With DFT-r2SCAN, we obtain for the (100) surface of SrTiO3 (P4mm) (ending in SrO over TiO2, from the bulk band edges) an electron affinity (EA) of 1.4 eV. Measurements on SrTiO3 (Pm-3m) find an electron affinity of 3.9 eV.

With DFT-HSE06, we obtain for the (001) surface of Cd2TeS (I-42d) (ending in half a plane of Cd over TeS, from the bulk band edges) an electron affinity (EA) of 4.1 eV.

With DFT-r2SCAN, we obtain for the (100) surface of TiSnO4 (Cmmm, orthorhombic) (terminated by O over TiSnO2, from the bulk band edges) an electron affinity (EA) of 6.3 eV.

With DFT-HSE06, we obtain for the (011) surface of AgGaTeS (I212121, orthorhombic) (terminated by Ag over Te, from the bulk band edges) an electron affinity (EA) of 4.0 eV.

Calculations on the (11-1) surface of MgCoP4O12 (C2/c, monoclinic) (terminated by O (out of P2O2) over P, O, O, O and 2 O, from the bulk band edges) with r2SCAN+U yield an electron affinity (EA) of 5.1 eV.

Calculations on the (210) surface of V4SiSe4S4 (F-43m, cubic) (terminated by Se (out of VSe) over S (out of SeS2), V, SeS (out of SeS2), V (out of VSe) and Si, from the bulk band edges) with DFT-HSE06 yield an electron affinity (EA) of 4.5 eV.

Calculations on the (110) surface of MgZnSi2As4 (I-4, tetragonal) (terminated by MgSiAs2 over As, from the bulk band edges) with DFT-HSE06 yield an electron affinity (EA) of 3.5 eV.

Calculations on the (101) surface of HgZn2Te3 (Cc, monoclinic) (terminated by Te over HgZn2Te, from the bulk band edges) with DFT-HSE06 yield an electron affinity (EA) of 4.0 eV.

Calculations on the (0001) surface of epsilon-indium monoselenide (P-6m2, hexagonal) (terminated by Se over In, from the bulk band edges) with DFT-HSE06 yield an electron affinity (EA) of 4.5 eV. Experiment gives InSe (layered, R3m) an electron affinity of 4.45 eV (few layers).

Calculations on the (001) surface of V9S8 (P1, triclinic) (terminated by V2S2 over 2 S, from the bulk band edges) with DFT-r2SCAN yield an electron affinity (EA) of 4.2 eV.

Calculations on the (11-1) surface of K3SmAs2S8 (C2/c, monoclinic) (terminated by a half-occupied layer of K over a half-occupied layer of K, a half-occupied layer of K and 3 S, from the bulk band edges) with r2SCAN+rVV10 (remark: 4f levels left out) yield an electron affinity (EA) of 2.5 eV.

Calculations on the (11-1) surface of MnTiO4 (P21/c, monoclinic) (terminated by O over MnTiO2, from the bulk band edges) with DFT-HSE06 yield an electron affinity (EA) of 6.1 eV.

Calculations on the (101) surface of SrCuF4 (I4/mcm, tetragonal) (terminated by F over Cu, from the bulk band edges) with DFT-r2SCAN yield an electron affinity (EA) of 4.9 eV.

With DFT-r2SCAN, we obtain for the (101) surface of MgSe2 (Pnnm) (ending in Se over Mg, from the bulk band edges) an electron affinity (EA) of 4.1 eV.

With DFT-r2SCAN, we obtain for the (110) surface of Bi2TiO5 (Cmc21) (ending in Bi over O, from the bulk band edges) an electron affinity (EA) of 2.3 eV.

With DFT-HSE06, we obtain for the (110) surface of PdP2 (C2/c) (ending in half a plane of P over Pd, from the bulk band edges) an electron affinity (EA) of 4.0 eV.